PET-MAD-S 1.6 (machine-learned potential) run on Ta2MoN3 [P-6m2] finished: polycrystalline shear modulus in the Voigt-Reuss-Hill approximation = 166.8 GPa, Hill-averaged Young's modulus = 414.7 GPa, C11 = 518.4 GPa, C12 = 166.7 GPa, C13 = 110.9 GPa, C33 = 610.7 GPa
WC run on zinc-blende GaAs [F-43m], -2.4% axial strain in the [110] direction finished: theoretical direct band gap = 0.290 eV; vs measured: unstrained GaAs (zincblende, F-43m): band gap = 1.42 eV (300 K, spectroscopic ellipsometry)
GGA-PBEsol run on Mo2AsP [P-6m2] (remark: without LO-TO splitting) finished: highest-frequency Γ mode without LO–TO splitting = 425 cm⁻¹
GGA-PBEsol run on Ba3CdF8 [Pm-3m] finished: E_f = -3.44 eV/atom
GGA-PBEsol run on hcp Sc finished: mean atomic volume = 23.6 Å³ per atom; vs measured: volume = 24.81 Å³/atom (diffraction)
GGA-PBEsol run on Sn7Ge [P-43m] finished: theoretical density = 5.638 g/cm³, average nearest-neighbor distance = 2.739 Å, a = 6.433 Å, mean separation ⟨d⟩ between germanium and its 4 closest neighbors = 2.692 Å, mean separation ⟨d⟩ between tin and its 4 closest neighbors = 2.800 Å
GGA-PBEsol run on fcc Pd finished: mean atomic volume = 14.5 Å³ per atom; vs measured: volume = 14.71 Å³/atom (diffraction)
GGA-PBEsol run on half-Heusler LiInGe [F-43m] finished: mean atomic volume = 20.7 Å³ per atom
GGA-PBEsol run on rock-salt TiC finished: density of states within about 0.2 eV of the Fermi energy = 0.150 states/eV per atom, mean Fermi velocity ⟨v_F⟩ = 5.642 10⁵ m/s, polycrystalline shear modulus in the Voigt-Reuss-Hill approximation = 188.0 GPa, Hill-averaged Young's modulus = 456.7 GPa, C11 = 555.6 GPa, C12 = 122.1 GPa; vs measured: shear modulus = 187 GPa (single-crystal shear modulus on the glide plane), Young's modulus = 462 GPa (298 K), C11 = 513 GPa (halite, single crystal), C12 = 113 GPa
HSE run on Cs2NaSbCl6 double perovskite finished: theoretical direct band gap = 4.081 eV
GGA-PBEsol run on TiNi2Sn [Fm-3m] (remark: without LO-TO splitting) finished: highest-frequency Γ mode without LO–TO splitting = 217 cm⁻¹
HSE06@PBE run on InAlN2 [P3m1], biaxial ε_∥ = -3.6%, (10-10) plane finished: theoretical direct band gap = 2.168 eV; vs measured: Al0.5In0.5N (alloy, wurtzite, P63mc): optical gap = 2.56 eV (film, sputtered on sapphire, degenerate n-type 10^20-10^21 cm-3, Burstein-Moss shifted)
GGA-PBEsol run on CuAu-ordered InGaP2, biaxial ε_∥ = +3%, (001) plane finished: shear sound speed (polycrystalline) = 2.971 km/s, θ_D from the mean sound velocity = 344.4 K
PBEsol+D3 run on GaAlP2 [P3m1], biaxial ε_∥ = +2%, (0001) plane finished: energy relative to the unstrained structure = 9.634 meV/atom, average in-plane stress (tensile positive) = 3.639 GPa
GFN1-xTB (tight binding) run on Al4P3As [P-4m2] finished: mean atomic volume = 21.5 Å³ per atom
r²SCAN run on 4H-Ag, biaxial ε_∥ = -1.5%, (0001) plane finished: ρ_0λ within the basal plane = 8.149 10⁻¹⁶ Ω m², ρλ along the c-axis = 8.943 10⁻¹⁶ Ω m², average in-plane stress (tensile positive) = -3.052 GPa
GGA-PBE run on cubic Ca2Si finished: theoretical direct band gap = 0.559 eV; vs measured: Ca2Si (Pnma): band gap = 0.9 eV (298 K)
DFT-LDA run on MgNiAs [F-43m] finished: mean atomic volume = 15.1 Å³ per atom
r²SCAN run on WTa2Pt [P4/mmm] finished: E_f = -0.30 eV/atom
GGA-PBEsol run on TiCuAl2 [P-6m2] finished: θ_D from the mean sound velocity = 535.6 K
r²SCAN run on B2 PdCu [Pm-3m], +2% axial strain in the [110] direction finished: mean atomic volume = 13.3 Å³ per atom; vs measured: unstrained PdCu (Pm-3m): volume = 13.34 Å³/atom (diffraction)
CHGNet 0.3.0 (machine-learned potential) run on tetragonal CsO2, biaxial ε_∥ = +1%, (110) plane finished: energy relative to the unstrained structure = 0.605 meV/atom, average in-plane stress (tensile positive) = 0.357 GPa
DFT-LDA run on Al4As3Sb [I-42m] finished: effective mass of electrons = 0.20 m_e
WC run on B19 TiPt [Pmma], on the lattice of MoPt finished: density of states within about 0.2 eV of the Fermi energy = 0.987 states/eV per atom, mean Fermi velocity ⟨v_F⟩ = 3.327 10⁵ m/s
GGA-PBEsol run on O3-NaScO2 [R-3m] finished: theoretical bandgap energy = 4.06 eV
r²SCAN run on HfNbC2 [P4/mmm] finished: density of states within about 0.2 eV of the Fermi energy = 0.281 states/eV per atom, mean Fermi velocity ⟨v_F⟩ = 7.530 10⁵ m/s
GGA-PBE run on SiGe [P-6m2] finished: E_f = 0.04 eV/atom
PBE+SOC run on RuMg [P-6m2] finished: theoretical bandgap energy = 0.00 eV
PET-OMAD-S+D3(BJ) (machine-learned potential) run on Li2O [Fm-3m] finished: mean atomic volume = 7.6 Å³ per atom; vs measured: volume = 8.19 Å³/atom (diffraction)
PET-MAD-S 1.6 (machine-learned potential) run on GaInN2 [R-3m] finished: bulk modulus B_0 = 212 GPa
PET-OMAD-S (machine-learned potential) run on B19 AuCd finished: mean atomic volume = 18.2 Å³ per atom; vs measured: volume = 18.27 Å³/atom (diffraction)
GGA-PBEsol run on rocksaline MgMoN2, under an applied pressure of 16 GPa finished: relative volume change = -5.276 %